- monoclinic Ga2Al2Ge4TeSe3 (No. 10), (001) surface plane: HSE06, as a correction to r2SCAN+rVV10 ionisation energy by HSE06 4.91 eV, electron affinity by HSE06 3.61 eV
- LiMgInTe3 (C2221), (130) surface, against: water: HSE06, as a correction to r2SCAN+rVV10 ionisation energy by HSE06 6.12 eV, electron affinity by HSE06 3.53 eV
- Y2Zr2O7 (Ama2), (100) surface, against: InP: HSE06, as a correction to r2SCAN (remark: a learned potential puts a cut that couldn't be used 0.29 J/m² lower) ionisation energy by HSE06 6.50 eV, electron affinity by HSE06 1.23 eV
- orthorhombic titanium dioxide (No. 64), (001) surface plane: HSE06, as a correction to r2SCAN ionisation energy by HSE06 7.97 eV, electron affinity by HSE06 4.41 eV; vs experiment: TiO2 (P42/mnm): ionisation energy 7.36 eV (single crystal, (001) face, photoelectron spectroscopy); TiO2 (rutile, P42/mnm): electron affinity 4 eV (single crystal, vacuum-reduced n-type, derived using Au work function 4.9 eV, Au Schottky barrier height)
- BaTe (Cmcm), (010) surface: HSE06, as a correction to r2SCAN+rVV10 (remark: the crystal distorts in a learned potential) ionisation energy by HSE06 4.25 eV, electron affinity by HSE06 at the most stable face 2.40 eV; vs experiment: BaTe (cubic, Fm-3m): ionisation energy 4.8 eV (298 K, photoelectric threshold), electron affinity 1.43 eV (298 K)
- monoclinic Pb2UO5 (No. 15), (001) surface plane, against: water: HSE06, as a correction to r2SCAN+rVV10 ionisation energy by HSE06 6.03 eV, electron affinity by HSE06 2.81 eV
- orthorhombic cadmium peroxide (No. 58), (101) surface plane: HSE06, as a correction to r2SCAN+rVV10 ionisation energy by HSE06 5.67 eV, electron affinity by HSE06 at the most stable face 2.97 eV
- triclinic Y7Cu3Te12 (No. 1), (-113) surface plane: HSE06, as a correction to r2SCAN+rVV10 (remark: a learned potential puts a cut that couldn't be used 0.21 J/m² lower) ionisation energy by HSE06 5.04 eV, electron affinity by HSE06 at the most stable face 4.04 eV
- antifluorite lithium telluride, (111) surface plane, against: InP: HSE06, as a correction to r2SCAN+rVV10 ionisation energy by HSE06 4.85 eV, electron affinity by HSE06 1.66 eV
- monoclinic RuVO2F6 (No. 5), (100) surface plane: HSE06, as a correction to r2SCAN+rVV10 ionisation energy by HSE06 9.77 eV, electron affinity by HSE06 at the most stable face 7.57 eV